Calculated properties

Compound, Space group, Case, measured, Theory, Remark, "Calculated direct gap Eg,dir [eV]"
TiSiO4, C2, -, -, PBE, -, 3.669
α-cristobalite-like carbon dioxide, P41212, -, -, GW (G0W0 from PBE), -, 9.946
4H-zinc sulfide, P63mc, "-2.25% (0001) biaxial strain, out-of-plane dimension fixed", "unstrained ZnS (4H, P63mc): band gap 3.85 eV", HSE06, -, 3.346
Pb6S5Se, C2/m, "+3% biaxial strain in the (100) plane, other dimensions held", -, PBEsol, -, 0.253
Sr2ZnWO6 (strontium zinc tungstate), Fm-3m, external pressure of 2 GPa, -, r2SCAN, -, 3.514
alpha-tin selenide, -, "ε_[100] = +1.5%, uniaxial", "unstrained SnSe (orthorhombic (GeS-type, Pnma)): smallest direct gap 1.07 eV (single crystal, 20 K, photoreflectance)", GW (G0W0 from PBE), "doubtful: the k-points may have missed a band edge, or a crossing of bands", 0.934
zincblende gallium arsenide, -, "ε_[111] = -1%, uniaxial", unstrained GaAs (F-43m): band gap 1.43 eV (bulk), GW (G0W0 from PBE), -, 0.970
HfZrS3Se, P3m1, +2% uniaxial strain along [0001], -, PBE+D3(BJ), -, 1.224
CuAu-ordered GaAlAs2, -, -, -, HSE06@PBE, -, 1.822
In2SeS, -, two-dimensional crystal, -, HSE06@PBE, -, 2.642
HfTiO4 (hafnium titanate), P2/c, -, -, PBE, -, 3.161
Cd2SeTe, R3m, +2.4% biaxial strain in the (0001) plane, -, HSEsol, -, 0.900
willemite-II Si3N4, I-43d, -0.5% biaxial strain in the (111) plane, "unstrained Si3N4 (c (cubic), Fd-3m): band gap 4.8 eV", HSE06@PBE, -, 5.673
NaSbF6 (sodium hexafluoroantimonate), Fm-3m, "ε_[110] = -0.8%, uniaxial", -, PBE, -, 4.987
HfSnO4, P-3m1, external pressure of 2 GPa, -, PBEsol, -, 2.324
SiSn, P63mc, -, -, LDA, doubtful: the gap is so narrow that the bands may be crossed or inverted, 0.104
WSSe, -, "two-dimensional crystal, +4% uniaxial strain along the shortest lattice vector, other dimensions fixed", -, WC, -, 1.401
WMoS4, P-6m2, biaxially strained by -2% in the (0001) plane, "unstrained WMoS4 (alloy, P63/mmc): smallest direct gap 1.85 eV (photoluminescence)", HSE06@PBE, -, 2.519
LuNbO4 (lutetium niobate), P21, -, -, HSE06, -, 4.350
WMo3S6Se2, Cm, external pressure of 1.5 GPa, -, GFN1-xTB (tight binding), doubtful: it relaxed to a cell whose proportions differ from the given one's by over 8%, 1.399
HfZr3O8, P-4m2, biaxially strained by +0.75% in the (001) plane, -, HSE06@PBE, -, 6.079
LiAgNb2O6, R3, "+3.6% (0001) biaxial strain, out-of-plane dimension fixed", -, HSE06@PBE, -, 4.628
AlB2N3, Cmcm, -, -, HSE06@PBE, -, 4.825
ZnCd3Te4, P-43m, "-3.6% uniaxial strain along [110], other dimensions held", -, LDA, -, 0.738
TiO2 (titanium dioxide), P42/nmc, lattice parameters set to ZrO2 values, "unstrained TiO2 (anatase, I41/amd): smallest direct gap 3.5 eV", HSEsol, -, 3.473
SnGe2O6, C2, biaxially strained by -2% in the (010) plane, -, PBE0@PBE, -, 5.056
zincblende SiGe, F-43m, -, -, LDA, -, 2.132
MgZnW2O8, P2, -1.2% uniaxial strain along [001], -, PBEsol, -, 3.138
K2PdBr4 (potassium tetrabromopalladate(II)), P4/mmm, -, "optical gap 1.82 eV (single crystal, 8 K, optical absorption)", PBEsol, -, 1.184
MgZn4O5, C2/m, -, "Zn0.8Mg0.2O (alloy, Fm-3m): smallest direct gap 4.73 eV (film, abstract says band gap)", r2SCAN0, -, 4.809
LiSbO3 (lithium antimonate), R-3, -, -, HSE06@PBE, -, 5.069
LaYAl2O6, I-42m, -, -, HSE06, -, 5.195